formula; space group; case; theory; remark; result; experimental value
YInSe2; R-3m, No. 166; -; r²SCAN; -; "cell length a 4.138 Å; length of lattice vector c 23.16 Å"; -
Sc2IrInO8; Cmmm, No. 65; neutral vacancy on the O sublattice (V_O) (next to 1 In and 2 Sc), 24-atom host supercell; HSE06; -; electronic DOS in a window of about ±0.4 eV centered on the Fermi energy 0.215 states/eV per atom; -
BaCu3O4; Cmmm, No. 65; Ge substitutional on Cu (Ge_Cu) (site 2 of 2), 1 in every 12 substituted; MACE-MPA-0 (machine-learned potential); -; substitution energy -1.02 eV; -
Y3Cu4Si2; C2/m; -; MS1; doubtful: it includes the strain energy of another functional's geometry; ΔH_f -0.50 eV atom⁻¹; -
B19 TiAu; Pmma, No. 51; -; r²SCAN; -; "electronic DOS in a window of about ±0.4 eV centered on the Fermi energy 0.750 states/eV per atom; spin polarisation in the vicinity of the Fermi level 18.94 %; Voigt–Reuss–Hill shear modulus 50.87 GPa; VRH Young's modulus 136.7 GPa; largest local spin magnetic moment μ_spin 0.985 Bohr magnetons; polycrystalline Poisson's ratio ν (Hill average) 0.343"; ordered moment 0.15 μB (orthorhombic Pmma, for Ti, neutron diffraction)
Hg3Zn2Se5; Cm, No. 8; neutral vacancy on the Hg sublattice (V_Hg) (site 1 of 3), 30-atom host supercell; r²SCAN; -; "calculated widest DOS gap near the Fermi level E_F 0.220 eV; calculated HOMO-LUMO gap 0.000 eV"; -
Ag2HgSnTe4; Fmm2; -; HSE06; -; calculated bandgap energy 0.27 eV; -
MnGaGe; P4/nmm, No. 129; Cu substitutional on Ge (Cu_Ge), 1 in every 8 substituted; HSE06; -; "electronic DOS in a window of about ±0.4 eV centered on the Fermi energy 0.315 states/eV per atom; spin polarisation in the vicinity of the Fermi level -26.71 %; largest local spin magnetic moment μ_spin 3.532 Bohr magnetons"; -
HfZrTi4N6; P3m1; O substituting for N (site 2 of 6), 1 in 24; HSE06; -; electronic DOS in a window of about ±0.4 eV centered on the Fermi energy 0.309 states/eV per atom; -
K3F2Br; Immm, No. 71; (100) slab, t_film = 10.7 Å; PBEsol; -; electron affinity (EA) 1.28 eV; -
Y3PtZn3Si2; -; (10-10) film, ~12 Å thick, indexed on the ordered crystal's axes, outermost Y replaced by La; AM05; -; electronic DOS in a window of about ±0.2 eV centered on the Fermi energy 0.519 states/eV per atom; -
Fr2LiYAt6; I4/mmm, No. 139; -; PBEsol; -; "calculated widest DOS gap near the Fermi level E_F 2.525 eV; calculated HOMO-LUMO gap 2.525 eV"; -
MoPt2Cu; P4/mmm, No. 123; (110) slab, t_film = 3.9 Å; SOGGA; -; vacuum work function 5.12 eV; -
Ti2Pd3; C2/m, No. 12; Ag substitutional on Ti (Ag_Ti), 1 in every 12 substituted; HSE06; doubtful; substitution energy 0.89 eV; -
Sr3Cu9Al2; C2/m; Fe substituting for Cu (4-fold site), 1 in 18; r2SCAN+rVV10; -; substitution energy 0.66 eV; -
Ta3WMo8; P1; neutral Mo vacancy (site 7 of 8), 24-atom cell, from the pure elements; r²SCAN; -; formation energy E_f 4.01 eV; -
Zr3Cu4Ge2; P31m; -; r²SCAN; -; "cell length a 6.410 Å; length of lattice vector c 4.004 Å"; -
SnGeSe4; C2/c, No. 15; -; MACE-MPA-0+D3(BJ) (machine-learned potential); -; lowest optical phonon frequency at Γ (imaginary shown as negative) 53.46 1/cm; -
CoAlF6; R-3; Hg substituting for Al, 1 in 4; r²SCAN; -; "length of lattice vector c 13.45 Å; average of the 6 shortest interatomic distances from the doping site 2.207 Å; volume change per atom 3.871 %"; -
Ti5In6; Immm; neutral Ti vacancy (site 3 of 3), 33-atom cell, Ti-rich; MACE-MPA-0 (machine-learned potential); -; formation energy E_f 1.44 eV; -
Sr2SeBr2; R-3m, No. 166; sheet, 1L; HSE06+D3; -; electron affinity (EA) 2.91 eV; -
NiAs-type MgTe; P63/mmc; Ge substituting for Te, 4.17% Ge; HSE06; -; "calculated widest DOS gap near the Fermi level E_F 0.925 eV; calculated HOMO-LUMO gap 0.925 eV; net spin magnetisation per cell 2 Bohr magnetons; largest local spin magnetic moment μ_spin 0.518 Bohr magnetons"; undoped MgTe (phase not stated): band gap 3.6 eV
Rb2Hg4ScAlTe8; P222; -; HSE06; -; ΔE_mix vs. I222 RbHg2ScTe4 and I222 RbHg2AlTe4 2.314 meV/atom; -
BeCd2SeTe2; Imm2, No. 44; (100) slab, t_film = 8.4 Å; HSE06; -; calculated E_g^dir 2.248 eV; -
Zr2AuAg; I4/mmm, No. 139; (100) slab, t_film = 10.6 Å; WC; -; electronic DOS in a window of about ±0.2 eV centered on the Fermi energy 1.301 states/eV per atom; -
MgGeO3 ilmenite; -; Cu substitutional on Mg (Cu_Mg), 1 in every 8 substituted; r2SCAN+D3(BJ); -; "net spin magnetisation per cell 1 Bohr magnetons; largest local spin magnetic moment μ_spin 0.685 Bohr magnetons"; -
Al2SiS; I-42d; (110) surface, 15.7 Å film; LDA; -; IP 5.25 eV; -
Ti2S3Te; Pm, No. 6; -; rev-vdW-DF2; -; electronic DOS in a window of about ±0.4 eV centered on the Fermi energy 0.413 states/eV per atom; -
U2Ir2Sn; P4/mbm, No. 127; neutral vacancy on the U sublattice (V_U), 30-atom host supercell; PBEsol; -; "electronic DOS in a window of about ±0.4 eV centered on the Fermi energy 2.059 states/eV per atom; spin polarisation in the vicinity of the Fermi level 25.27 %; net spin magnetisation per cell 5.549 Bohr magnetons; largest local spin magnetic moment μ_spin 0.784 Bohr magnetons"; -
W2RuIr; C2/m, No. 12; -; r²SCAN; -; cell volume per atom 14.9 Å³/atom; -
Co2TeO3Cl2; P21/m; -; r²SCAN; -; total magnetic moment per atom 0.75 Bohr magnetons per atom; -
TlHF2; C2/m; -; PBEsol; -; "cell length a 7.330 Å; lattice parameter b 4.244 Å; length of lattice vector c 5.485 Å; calculated density 5.285 g/cm³; average nearest-neighbor distance 1.554 Å; average distance d_avg from Tl to the 6 nearest atoms 2.776 Å"; -